HSE12s run on MgZnPb2As4 [I-4], +2.4% uniaxial strain along [100], other dimensions held finished: calculated E_gap = 0.00 eV
HSEsol+SOC run on Sn3SSe2Te3 [P3m1], on the lattice of Pt3SSe2Te3 finished: calculated E_gap = 0.00 eV
LDA run on Ga3AlPAs3 [P3m1], -2% biaxial strain in the (0001) plane finished: calculated E_gap = 0.86 eV
HSE06 run on V2CSb [P63/mmc] finished: calculated E_gap = 0.00 eV
HSE06 run on Cd3Zn3S4Se2 [P3m1] finished: calculated E_gap = 2.22 eV
HSE06 run on Cd5Sn3Se8 [R-3m] finished: calculated E_gap = 0.00 eV
vdW-DF3-opt1 run on NiInSn [I4/mmm], on the lattice of NiAuSn finished: calculated E_gap = 0.00 eV
HISS run on ZrTiZnIn [P4mm] finished: calculated E_gap = 0.00 eV
HSE06 run on YAgSeS [P3m1], +1% biaxial strain in the (0001) plane, other dimensions held finished: calculated E_gap = 2.63 eV
PBEsol run on wurtzite InP [P6_3mc], -2.4% uniaxial strain along [11-20], other dimensions held finished: calculated E_gap = 0.64 eV; vs observed: InP (P63mc): band gap = 1.42 eV (nanostructure, 300 K, photoluminescence)
PBEsol run on PtAgC4N4 [Cmcm] finished: calculated E_gap = 0.00 eV
MS-B86bl run on Ti4PdInC2 [P-6m2] finished: calculated E_gap = 0.00 eV
HSE06 run on Ge3S2Se [Cmcm] finished: calculated E_gap = 0.59 eV
DD-RSH-CAM run on RbBrF6 [R-3m], on the lattice of KBrF6 finished: calculated E_gap = 7.86 eV
r2SCAN run on Sc2GeSe4 [C2/m] finished: calculated E_gap = 0.69 eV
PBEsol run on CoZn2 [P-3m1] finished: calculated E_gap = 0.00 eV
HSE06 run on Al3PSb2 [P3m1], +1.6% uniaxial strain along [0001], other dimensions held finished: calculated E_gap = 0.88 eV
LDA run on ZrVSe4 [C2/m] finished: calculated E_gap = 0.00 eV
HSE06+D3 run on BeZnBr4 [I222] finished: calculated E_gap = 5.43 eV
HSE06 run on Sr3Sc2O5S [P4/mmm] finished: calculated E_gap = 4.69 eV
HSE06 run on ZnGeS2 [P3m1] finished: calculated E_gap = 2.03 eV
revTPSS run on YAg2Ga2 [I4/mmm] finished: calculated E_gap = 0.00 eV
HSE06 run on AuCuZn [P3m1] finished: calculated E_gap = 0.00 eV
PBEsol run on SnSiO4 [C222_1] finished: calculated E_gap = 2.98 eV
OFR2 run on BaRuPb2O6 [R-3] finished: calculated E_gap = 0.00 eV
HSE06 run on AgTl2TaO4 [Cm], on the lattice of KTl2TaO4 finished: calculated E_gap = 3.83 eV
r2SCAN run on CdSO4 [Cmcm], on the lattice of MgSO4 finished: calculated E_gap = 4.71 eV
rev-vdW-DF2 run on ScRh2NiB [P4/mmm], +3% biaxial strain in the (110) plane finished: calculated E_gap = 0.00 eV
HSE06 run on CaF2-type CoSi2, +2% biaxial strain in the (001) plane finished: calculated E_gap = 0.00 eV
LDA run on tetradymite-type Bi2Te2Se [R-3m] finished: calculated E_gap = 0.19 eV; vs observed: band gap = 0.28 eV (kawazulite, rhombohedral tetradymite-type, 295 K, infrared transmission)
HSE06 run on Sr2PdAg [P4/mmm] finished: calculated E_gap = 0.00 eV
LAK run on baddeleyite-type HfO2, -1% biaxial strain in the (010) plane finished: calculated E_gap = 4.84 eV; vs observed: unstrained HfO2 (monoclinic, P21/c): band gap = 6.0 eV (approximate)